Simulation summary

compound & symmetry & case & method & remark & result & experiment \\
\hline
CsRbPdSe₂ (100) & #44 & film thickness 15.3 Å & GGA-PBEsol & - & calculated band gap 0.0 eV & - \\
Sc₄FeGa₃ (110) & #123 & film thickness 9.1 Å & GGA-PBEsol & - & WF 3.8 eV & - \\
TaSnPt2Se8 & Pm & neutral Ta-on-Pt antisite (site 1 of 2), 24-atom cell & HSE06+D3(BJ) & - & density of states within about 0.4 eV of the Fermi energy 0.220 states/eV per atom & - \\
La₂YSb₂ & #127 & neutral point defect Cᵢ, simulation box of 30 atoms & r²SCAN & - & density of states within about 0.4 eV of the Fermi energy 0.694 states/eV per atom & - \\
SnGeSi & #74 & - & GAM & - & density of states within about 0.2 eV of the Fermi energy 0.033 states/eV per atom & - \\
FrRbK₂BrCl₃ & #6 & - & GGA-PBEsol & - & E_form -1.9 eV/atom & - \\
Ga5N2As3 & C2 & neutral O interstitial, 30-atom cell & HSE06 & - & calculated maximum gap around the Fermi energy 1.375 eV; calculated energy gap between occupied and unoccupied states 1.375 eV & - \\
Y₂Pt₂Sn & #127 & - & GGA-PBEsol & - & E_form -1.1 eV/atom & - \\
chalcopyrite copper gallium selenide & #122 & point defect Zr_Cu, 1 of 8 replaced & GGA-PBEsol & doubtful & substitution energy E_sub 1.1 eV & - \\
HgZn₂S₃ (100) & #44 & film thickness 7.8 Å & r²SCAN & - & surface energy σ 0.4 J m-2 & - \\
TlAgSnFCl₅ & #44 & - & LDA & doubtful: it includes the strain energy of another functional's geometry & E_form -1.1 eV/atom & - \\
Ge₃Si (001) & #11 & 13.0 Å film with H-terminated surfaces & GGA-PBEsol & - & conduction band minimum below the vacuum level 3.9 eV & - \\
In₂NP & #8 & - & HSE06 & - & calculated energy gap between occupied and unoccupied states 0.000 eV & - \\
Ca₃Cu₂Zn₂P₄ & #164 & neutral point defect V_P (3-fold site), relative to the pure elements, supercell of 33 atoms & GGA-PBEsol & - & formation energy E_f 4.2 eV & - \\
W₂S₃Te & #10 & two-dimensional crystal, N = 2 layers & HISS & - & ionization potential 6.3 eV & - \\
MnZnSnSe₄ & #74 & point defect Al_Zn, 1 of 4 replaced & PBEsol+DMFT & - & largest local d moment surviving at long times in the paramagnet 4.481 Bohr magnetons; largest instantaneous d-shell moment m_inst 4.525 Bohr magnetons & - \\
Sn₅GeSi₆N₁₆ & #1 & - & GGA-PBEsol & doubtful & hole effective mass (harmonic mean over directions) 1.426 m_e & - \\
Sr₄CaTe₅ (110) & #139 & film thickness 6.6 Å & N12 & doubtful: it includes the strain energy of another functional's geometry & surface energy σ 0.2 J m-2 & - \\
TaRuSi (010) & #62 & film thickness 7.7 Å & optB88-vdW & - & WF 4.6 eV & - \\
Ti3In2 & R-3m & (10-11) surface, 7.8 Å film & HSE06 & - & density of states within about 0.2 eV of the Fermi energy 0.413 states/eV per atom; spin polarization ratio near the Fermi energy -13.76 %; maximum local spin moment 1.283 Bohr magnetons & - \\
YPd₂Sn & - & (110) slab, roughly 7 Å in thickness, outermost Pd sites occupied by Au & GGA-PBEsol & - & nearest-neighbor distance averaged over all atoms 2.873 Å; separation of the outermost nuclei along the surface normal 5.005 Å; minimum distance d_min from a substitution site to any atom in the rest of the slab 2.881 Å & - \\
PdPtCo₂Ge₂ & #99 & point defect Ga_Ge (next to 4 Co, 1 Pd and 4 Pt), 1 of 8 replaced & HSE06 & - & density of states within about 0.4 eV of the Fermi energy 0.231 states/eV per atom; spin polarization ratio near the Fermi energy -5.43 %; net spin magnetic moment per cell 9.689 Bohr magnetons; maximum local spin moment 1.512 Bohr magnetons & - \\
Ca₂CdAs₂ (100) & #36 & film thickness 8.6 Å & GGA-PBEsol & - & surface energy σ 1.0 J m-2 & - \\
chalcopyrite CuBS₂ & - & point defect Nb_Cu, 1 of 10 replaced & vdW-DF-C09 & - & calculated maximum gap around the Fermi energy 1.026 eV; calculated energy gap between occupied and unoccupied states 0.193 eV & CuBS2 (I-42d): optical gap 3.61 eV (at an unstated temperature, by diffuse reflectance, on a powder) \\